LDA+U run on Bi2FeAlO6 [R3], Pb substituting for Bi (site 2 of 2), 1 in 8 (remark: not the ground state) finished: calculated widest gap near the Fermi level = 1.913 eV, calculated gap between filled and empty levels = 0.000 eV
GFN1-xTB (tight binding) run on 8H-SiC, point defect B_C (site 1 of 4), B doping level: 3.12% finished: calculated widest gap near the Fermi level = 1.566 eV, calculated gap between filled and empty levels = 0.000 eV [measured: undoped SiC (8H, P63mc): band gap 2.86 eV (indirect, exciton gap)]
PBEsol run on Hf₂ZrTiO₈ [Pm, monoclinic] finished: calculated widest gap near the Fermi level = 3.051 eV, calculated gap between filled and empty levels = 3.051 eV
PBE run on SrTiO3 [P63/mmc] finished: calculated widest gap near the Fermi level = 1.826 eV, calculated gap between filled and empty levels = 1.826 eV [measured: SrTiO3 (perovskite): band gap 3.2 eV (approximate value)]
r2SCAN run on alpha-ThSiO₄ finished: calculated widest gap near the Fermi level = 5.616 eV, calculated gap between filled and empty levels = 5.616 eV
PBE0@PBE run on Zn₂STe [R3m, rhombohedral], point defect S_Te[0], 28 atoms per supercell finished: calculated widest gap near the Fermi level = 2.092 eV, calculated gap between filled and empty levels = 2.092 eV [measured: undoped ZnS0.5Te0.5 (alloy): band gap 2.36 eV]
HSE06@PBE run on MgBe2As2 [P-3m1], neutral Be-on-Mg antisite, 45-atom cell finished: calculated widest gap near the Fermi level = 0.950 eV, calculated gap between filled and empty levels = 0.950 eV
PBE run on HfSn₃O₈ [C2/m, monoclinic] finished: calculated widest gap near the Fermi level = 2.049 eV, calculated gap between filled and empty levels = 2.049 eV
PBE0 run on ZrTiO₄ [Pc, monoclinic], point defect Oᵢ[0], 24 atoms per supercell finished: calculated widest gap near the Fermi level = 5.048 eV, calculated gap between filled and empty levels = 5.048 eV [measured: undoped ZrTiO4 (alloy, Pbcn): band gap 3.65 eV (diffuse reflectance at room temperature)]
HSE06 run on wurtzite GaN [P63mc], neutral N vacancy, under +2% of biaxial strain in the (0001) plane, 36-atom cell finished: calculated widest gap near the Fermi level = 2.774 eV, calculated gap between filled and empty levels = 0.000 eV [measured: undoped GaN (2H, P63mc): band gap 3.4 eV]
HSE06 run on SnSi₄C₅ [P3m1, trigonal], point defect C_Si[0] (site 2 of 4), 40 atoms per supercell finished: calculated widest gap near the Fermi level = 1.137 eV, calculated gap between filled and empty levels = 1.137 eV
HSE06@PBE run on Pb₅S₂Se₃ [C2/m, monoclinic], point defect V_Se[0] (site 2 of 2), 30 atoms per supercell (remark: doubtful) finished: calculated widest gap near the Fermi level = 0.605 eV
vdW-DF run on MgZn₃O₄ [I4̄2m, tetragonal], point defect Ni_Zn (site 1 of 2), 1 out of 12 finished: calculated widest gap near the Fermi level = 0.634 eV, calculated gap between filled and empty levels = 0.000 eV [measured: MgZn3O4 (alloy, P63mc): band gap 3.83 eV (film, optical absorption)]
PBEsol run on Ga₅AlAs₆ [P3m1, trigonal], point defect Zn_Ga (site 3 of 5), 1 out of 20 finished: calculated widest gap near the Fermi level = 0.435 eV, calculated gap between filled and empty levels = 0.000 eV
HSE06 run on InHF₂ [P4/mmm, tetragonal], point defect O_F, O doping level: 25% (remark: doubtful) finished: calculated widest gap near the Fermi level = 1.954 eV
HSE06@PBE run on GeSi5 [P3m1], C substituting for Ge (site 2 of 2), 1 in 6 finished: calculated widest gap near the Fermi level = 1.070 eV, calculated gap between filled and empty levels = 1.070 eV